DFT results

[rev-vdW-DF2+SOC] molybdenum vanadium sulfide Mo3VS8 (space group P-6m2, No. 187), under an applied pressure of 1.5 GPa: magnetization M = 0.1 μ_B/atom
[HISS] Cu-Zn-Ga compound Cu5Zn4Ga (space group P4/mmm, No. 123), at the lattice parameters of Cu5Zn4Sn: computed energy gap = 0.0 eV
[DFT (r2SCAN)] Cu2GaAlS4 (space group I-4): formation energy = -0.9 eV atom⁻¹
[CHGNet 0.3.0 (machine-learned potential)] beta-cristobalite SiO2 (space group I-42d, No. 122): average volume per atom = 16 Å^3/atom [experimental value: SiO2 (P3121): volume 12.56 Å³/atom (diffraction)]
[rMS-RPBEl] Y-Cu-Sn compound YCu2Sn2 (space group P4/nmm, No. 129), (001) in-plane biaxial strain of -2%: electronic DOS in a window of about ±0.2 eV centered on the Fermi energy = 0.329 states/eV per atom
[PET-OMat-S (machine-learned potential)] hafnium titanium carbide HfTi2C2 (space group P3m1, No. 156) (remark: without LO-TO splitting): maximum zone-center phonon frequency (no LO-TO splitting) = 626 cm⁻¹
[SCAN+rVV10] AsTe (space group Cmcm, No. 63) (remark: doubtful): mean Fermi velocity ⟨vF⟩ = 11.49 10⁵ m/s
[HSE06+BSE] KScC2O6 (space group R-3, No. 148), at the lattice parameters of KTlC2O6: median of the energy distribution of optical transitions = 8.939 eV
[hybrid DFT (HSE06)] rubidium sodium copper phosphide RbNaCuP (space group P21/m, No. 11): average volume per atom = 27 Å^3/atom
[hybrid DFT (HSE06)] manganese copper selenide Mn3Cu3Se8 (space group R-3m, No. 166), ↑↑↓ spin order: highest spin magnetic moment among all atomic sites = 3.537 μ_B
[DFT (PBEsol)] Ir-Pt-Ni-Al compound IrPtNi2Al4 (space group I4mm, No. 107): average volume per atom = 13 Å^3/atom
[mBEEF] nickel sulfide Ni4S (space group P-421c, No. 114): computed energy gap = 0.0 eV
[DFT (PBEsol)] Na2SeO4 (space group Cmcm), +0.75% uniaxial strain along [010]: computed lowest direct band-gap energy E_dir = 3.456 eV
[PBEsol+DMFT] PtCoGeSi (space group P4mm): maximum dynamically screened moment of a d shell in the paramagnetic state = 0.338 μ_B, maximum instantaneous local moment of a d shell = 1.375 μ_B, quasiparticle mass enhancement = 1.458
[hybrid DFT (HSE06)] Pd-Au-Sn compound Pd5AuSn3 (space group P63/mcm, No. 193), under an applied pressure of 2.5 GPa: average volume per atom = 17 Å^3/atom
[MACE-MPA-0 (machine-learned potential)] erbium cobalt carbide ErCoC (space group P42/mmc, No. 131): average volume per atom = 15 Å^3/atom